First-principles data

compound & symmetry & case & experimental value & functional & result \\
\hline
indium(III) selenide & C2, No. 5 & - & In2Se3 (R-3m): volume 27.85 Å³/atom (diffraction) & r²SCAN+rVV10 & V/N 26 Å3/atom \\
In2SnO5 & Pnma & - & - & DFT-r2SCAN & V/N 13 Å3/atom \\
L10 NiPt & P4/mmm & compare: elements & Pt0.5Ni0.5 (alloy, Fm-3m): formation enthalpy -9.264 kJ/mol (298 K, solid solution, from solid Pt and Ni) & DFT-PBEsol & PBEsol equilibrium volume 12.84 Å3/atom; PBEsol formation energy -0.087 eV atom⁻¹; highest PBEsol on-site magnetic moment 0.70 μ_B \\
Sm2HfN3 & C2/m & - & - & DFT-r2SCAN & V/N 14 Å3/atom \\